Q: What does HSE06 give for InGa5N3PAs2 [Cm]?
A: The computed band-gap energy is 0.00 eV.

Task: estimate the HSE06 result for tetragonal YHfCu4 [P4/mmm].
Answer: computed band-gap energy 0.00 eV

Task: estimate the HSE06 result for orthorhombic Ta2Al3 [Fdd2].
Answer: computed band-gap energy 0.00 eV

Q: What does HSE06 give for tetragonal Pt4Cu3Sn(100) surface [I4/mmm] (8.0 Å film)?
A: The computed band-gap energy is 0.00 eV.

Q: What does HSE12s give for Al4GaSb3Se3 [Pmm2]?
A: The computed band-gap energy is 1.23 eV.

Q: What does TASK give for orthorhombic Y6Ru5Ag(001) surface [Immm] (7.2 Å film)?
A: The computed band-gap energy is 0.00 eV.

Task: estimate the HSE06 result for tetragonal MnCo5 [P4/mmm].
Answer: computed band-gap energy 0.00 eV

Task: estimate the r2SCAN+SOC result for rhombohedral elemental ruthenium(11-20) surface [R-3m] (5.4 Å film).
Answer: computed band-gap energy 0.00 eV
When bulk Ru (hexagonal, P63/mmc) is measured, the band gap is 0 eV (a metal, no gap).

Q: What does r2SCAN give for cubic Sr2LaFeO6 [Fm-3m] (remark: not the ground state; doubtful: two programs disagree under PBEsol)?
A: The computed band-gap energy is 0.98 eV.

Task: estimate the r2SCAN result for tetragonal BaMgAg(100) surface [P4/nmm] (11.7 Å film).
Answer: computed band-gap energy 0.00 eV

Task: estimate the optB86b-vdW result for tetragonal CaZn4Al2(101) surface [I4/mmm] (8.2 Å film).
Answer: computed band-gap energy 0.00 eV

Task: estimate the HSEsol result for monoclinic CaMnF6(100) surface [C2/m] (3.9 Å film).
Answer: computed band-gap energy 4.52 eV

Task: estimate the LDA result for the (11-20) surface of Be2Hf [P6/mmm] (15.1 Å film).
Answer: computed band-gap energy 0.00 eV

Task: estimate the HSE06 result for tetragonal WRhPtNi(100) surface [I-4m2] (7.6 Å film).
Answer: computed band-gap energy 0.00 eV

Q: What does SG4 give for the (110) surface of TaIrGe [F-43m] (12.6 Å film)?
A: The computed band-gap energy is 0.00 eV.
In the lab, bulk TaIrGe (cubic half-Heusler (LiAlSi-type), F-43m) shows a band gap of 1.64 eV (ceramic, 300 K, UV-vis diffuse reflectance).

Task: estimate the HSE06 result for Rb4SeTe [R-3m].
Answer: computed band-gap energy 2.57 eV

Task: estimate the HSE06 result for monoclinic Y4N2STeSe [Cm].
Answer: computed band-gap energy 1.88 eV

Q: What does HSE12 give for a (110) film of MnFe3PtPd (about 8 Å thick (on the ordered crystal's own axes))?
A: The computed band-gap energy is 0.00 eV.

Task: estimate the HISS result for tetragonal RhSn4(001) surface [I4_1/acd] (17.4 Å film).
Answer: computed band-gap energy 0.00 eV

Task: estimate the HSEsol result for a two-dimensional crystal of rhombohedral La2PbI2 [R-3m] (1 layer).
Answer: computed band-gap energy 0.57 eV

Task: estimate the r2SCAN result for the (100) surface of TaNbNi [Fddd] (5.0 Å film).
Answer: computed band-gap energy 0.00 eV

Task: estimate the r2SCAN result for Y5AgS4 [C2/m].
Answer: computed band-gap energy 0.00 eV

Task: estimate the r2SCAN+SOC result for monoclinic Cu2InSe2S [Cc].
Answer: computed band-gap energy 0.00 eV

Task: estimate the HSE06 result for trigonal Ba2TiMnSe6(10-10) surface [P-3m1] (12.0 Å film) (remark: not the ground state; doubtful).
Answer: computed band-gap energy 0.22 eV

Q: What does HISS give for Au4Zn [R-3m]?
A: The computed band-gap energy is 0.00 eV.

Q: What does HSE06 give for monoclinic Pb3Sn3SeTe5(110) surface [P2/m] (11.6 Å film)?
A: The computed band-gap energy is 0.63 eV.

Task: estimate the r2SCAN result for Fe3PtPd2 [Pmmm].
Answer: computed band-gap energy 0.00 eV

Q: What does GW (G0W0@HSE06) give for rhombohedral ordered ZnAl1.5Ga0.5Se4 [R-3m]?
A: The computed band-gap energy is 1.86 eV.

Task: estimate the LDA result for the (0001) surface of Fe7Co2 [P-3m1] (21.8 Å film).
Answer: computed band-gap energy 0.00 eV

Q: What does HISS give for tetragonal Ti4CoGe3(101) surface [I4/mcm] (11.0 Å film)?
A: The computed band-gap energy is 0.00 eV.

Q: What does HSE06 give for tetragonal Cs2PdHgCl6(100) surface [I4/mmm] (11.1 Å film)?
A: The computed band-gap energy is 2.69 eV.

Q: What does DD-RSH-CAM give for orthorhombic ordered AgZn2Al0.5Ga0.5Se4 [Amm2]?
A: The computed band-gap energy is 2.30 eV.